Computed values

La7Ni16 (I-42m) by DFT-r2SCAN -> volume 16.5 Å³/atom; vs experiment: volume 17.06 Å³/atom (diffraction)
Sr3Bi2O (Pbam) by r²SCAN+rVV10 -> volume 30.5 Å³/atom
Y2Pt4AlSi3 (P-4m2) by DFT-r2SCAN -> volume 17.4 Å³/atom
Al4Si2O8(OH)F3 (Pc) by DFT-r2SCAN -> volume 9.1 Å³/atom
Zn8InO5(BO3)2(OH)3 (C2) by r²SCANh -> volume 12.6 Å³/atom
Ba2PtZn (P6_3/mmc) by vdW-DF-cx -> volume 35.2 Å³/atom
CaMg4Zn2 (I4/mmm) by DFT-r2SCAN -> volume 21.3 Å³/atom
Na2ZnCl4 (Pnma) by r²SCAN+rVV10 -> volume 24.3 Å³/atom
BaGaF5 (P2_12_12_1) by r²SCAN+rVV10 -> volume 13.6 Å³/atom; vs experiment: volume 14.02 Å³/atom (diffraction)
Cu2GeTeS2 (Cc) by DFT-r2SCAN -> volume 20.8 Å³/atom
IrAl31Bi16Sb16 (C2) by r²SCAN+rVV10 -> volume 30.3 Å³/atom
Ga2Al2SiO8 (C2/m) by DFT-r2SCAN -> volume 9.9 Å³/atom
LiSc15C8 (P3m1) by DFT-r2SCAN -> volume 18.1 Å³/atom
Ca47MnSn16O16 (I4/mmm) by DFT-r2SCAN -> volume 22.2 Å³/atom
Cu8Mg16PdIn7Se32 (P1) by r²SCAN+rVV10 -> volume 25.0 Å³/atom
Pd2BiSb (P-6m2) by r²SCAN+rVV10 -> volume 21.3 Å³/atom